Simulation summary

Q: What does r²SCAN, for the best-conducting or the mean polarisation give for yttrium disilicide [#191]?
A: The energy of the lowest plasmon for the best-conducting or the mean polarisation is 15.87 eV.

Q: What does r2SCAN meta-GGA give for the (302) CaFe2O4-type La₂BaO₄ surface?
A: The surface energy is 0.8 J/m².

Q: What does Boltzmann equation in the hybrid HSE06 give for nickel bromate [#14] (temperature: 300) (remark: without scattering by spins)?
A: The mean lattice thermal conductivity in HSE06 at 300 K is 2.28 W/(m K), the lattice thermal conductivity in its worst direction at 300 K by the Boltzmann equation in HSE06 is 1.67 W/(m K) and the ratio of the best direction's lattice thermal conductivity to the worst's at 300 K by the Boltzmann equation in HSE06 is 1.81.

Task: estimate the Boltzmann equation in PET-MAD, on a structure that the potential relaxed and DFT didn't result for LiNaKP₇ [#61] (temperature: 300).
Answer: mean width of the phonons, as a share of their frequency, at 300 K by the Boltzmann equation in a learned potential 8.30 %

Task: estimate the HSE06 hybrid DFT result for silicon disulfide [#122].
Answer: energy of formation -0.7 eV per atom
Experimentally, SiS2 (Ibam) has a formation enthalpy of -250 kJ/mol (298 K, thermochemical tables).

Task: estimate the r²SCAN+rVV10 result for AlBaGe [#187].
Answer: shear modulus 39 GPa and Young's modulus 93 GPa

Q: What does HSE06 hybrid DFT give for ordered W₀.₈₇₅Mo₀.₁₂₅Te₂ [#6]?
A: The volume is 29 Å³ per atom.

Q: What does r2SCAN meta-GGA give for CsSnBi [Cmc21]?
A: The shear modulus is 5 GPa and the Young's modulus is 14 GPa.

Q: What does G0W0@r²SCAN give for NbKTe₂ [#157]?
A: The electrons' onset of fast impact ionisation by G0W0 is 2.4 eV, the holes' onset of fast impact ionisation by G0W0 is 2.4 eV, the lifetime of electrons 15 eV above the conduction bottom by G0W0 is 0.48 fs and the calculated band gap by G0W0, as the ionisation rates use it is 0.84 eV.

Task: estimate the r2SCAN meta-GGA result for the (101̄0) vanadium monoxide surface [#194].
Answer: ionization potential 4.0 eV

Task: estimate the r2SCAN meta-GGA result for TiTeSe₂O₈ [#73].
Answer: electronic permittivity by r2SCAN 5.06

Task: estimate the r²SCAN+rVV10 result for AlSi2P [R3m] (temperature: 300, grain: 20).
Answer: lattice thermal conductivity in its best direction at 300 K by the Boltzmann equation in r2SCAN 98.45 W/(m K), mean lattice thermal conductivity with one isotope of each element at 300 K by the Boltzmann equation in r2SCAN 97.26 W/(m K), share of the heat-carrying phonons' scattering that is by four-phonon collisions at 300 K by the Boltzmann equation in r2SCAN 7.5 %, free path beyond which half of the heat is carried at 300 K by the Boltzmann equation in r2SCAN 233.4 nm, lattice thermal conductivity along a at 300 K by the Boltzmann equation in r2SCAN 98.45 W/(m K) and lattice thermal conductivity along b at 300 K by the Boltzmann equation in r2SCAN 98.45 W/(m K)

Q: What does r²SCAN+D4 give for Bi₂Hg₅ [#166]?
A: The net moment is 0.0 μB per atom.

Task: estimate the r²SCAN+rVV10 with independent particles and HSE06's gap result for Cu₃Li₃SeS₂ [#63].
Answer: spread of the onset of absorption between polarisations 1.74 eV, electronic permittivity by independent particles 6.90, limiting solar efficiency of a film 500 nm thick 22.0 % and absorption coefficient at 589 nm 2.56 per μm

Task: estimate the r²SCAN+rVV10 result for InSiPS [#36].
Answer: density 3.76 g/cm³, energy above competing phases 96 meV/atom and cohesive energy 3.88 eV/atom

Task: estimate the HSE06 hybrid DFT result for AuPdZn₂O₄ [#10].
Answer: volume 13 Å³ per atom

Task: estimate the r²SCAN+rVV10 result for the (411) nitrogen trifluoride surface [#217].
Answer: surface energy 0.1 J/m²

Q: What does G0W0 with spin-orbit coupling give for 1T-germanium disulfide [#164]?
A: The calculated band gap is 1.5 eV.
In the lab, GeS2 (phase not stated) shows a band gap of 3.4 eV.

Task: estimate the linear response in r²SCAN result for Zr₂H₃Se [#164].
Answer: electron-phonon coupling λ in r2SCAN 0.34

Task: estimate the r2SCAN meta-GGA result for TlAuLi [#194].
Answer: energy of formation -0.3 eV per atom

Q: What does r²SCAN's bands fitted to HSE06's (with spin-orbit coupling) give for Ag2HgP8 [P21/c] (temperature: 300, bands: hse06, carriers: holes, doping: 19)?
A: The band gap of the bands used, in HSE06 with spin-orbit coupling is 1.35 eV.

Q: What does Boltzmann equation in PET-MAD, on a structure that the potential relaxed and DFT didn't give for TiPdPb [F-43m] (temperature: 300)?
A: The mean lattice thermal conductivity at 300 K by the Boltzmann equation in a learned potential is 10.71 W/(m K), the lattice thermal conductivity in its best direction at 300 K by the Boltzmann equation in a learned potential is 10.71 W/(m K), the lattice thermal conductivity in its worst direction at 300 K by the Boltzmann equation in a learned potential is 10.71 W/(m K), the ratio of the best direction's lattice thermal conductivity to the worst's at 300 K by the Boltzmann equation in a learned potential is 1.00, the mean lattice thermal conductivity with one isotope of each element at 300 K by the Boltzmann equation in a learned potential is 10.87 W/(m K) and the mean width of the phonons, as a share of their frequency, at 300 K by the Boltzmann equation in a learned potential is 0.90 %.

Q: What does strained cells' levels (r²SCAN, without spin-orbit coupling) give for Ba3CeTe7 [Imm2] (temperature: 600, bands: hse06, carriers: holes, doping: 19)?
A: The holes' deformation potential is 0.9 eV.

Q: What does DD-r²SCANH with spin-orbit coupling give for GeN [#36]?
A: The calculated band gap is 2.4 eV.

Task: estimate the HSE06 hybrid DFT result for Sn₄Sr₃S₅ [#166].
Answer: calculated band gap 0.8 eV

Q: What does r2SCAN meta-GGA give for WTiSi₄ [#22]?
A: The density is 6.97 g/cm³, the energy above competing phases is 36 meV/atom, the cohesive energy is 5.61 eV/atom and the states at Fermi level is 0.26 per eV per atom.

Q: What does r²SCAN+rVV10 give for HfRhBi [F-43m]?
A: The net moment is 0.0 μB per atom.

Q: What does r2SCAN meta-GGA give for Ti₂AuGdO₆ [#26]?
A: The bulk modulus is 152 GPa.

Task: estimate the HSE06 hybrid DFT result for Cs4Na2Y2(O2)F10 [Fmmm].
Answer: calculated band gap 4.4 eV

Task: estimate the HSE06 hybrid DFT result for BiSnAl₃KSb₃ [#156].
Answer: calculated least direct gap 0.78 eV

Task: estimate the Boltzmann equation in r²SCAN result for molybdenum monocarbide [#109] (temperature: 300) (remark: without scattering by electrons; metallic, and in good metals electrons carry most of the heat; the lattice part leaves out scattering by electrons, so may be too high).
Answer: mean lattice thermal conductivity in r2SCAN at 300 K 126.0 W/(m K), lattice thermal conductivity in its worst direction at 300 K by the Boltzmann equation in r2SCAN 101.72 W/(m K) and ratio of the best direction's lattice thermal conductivity to the worst's at 300 K by the Boltzmann equation in r2SCAN 1.36

Task: estimate the an independent-particle absorption spectrum (r²SCAN, shifted to HSE06's gap) result for TaBi₂YBa₄O₁₂ [#10] (gap: HSE06, wavelength: 589, thickness: 500).
Answer: calculated height of the onset of absorption above the band gap 0.93 eV, refractive index at 589 nm 2.30 and birefringence at 589 nm 0.345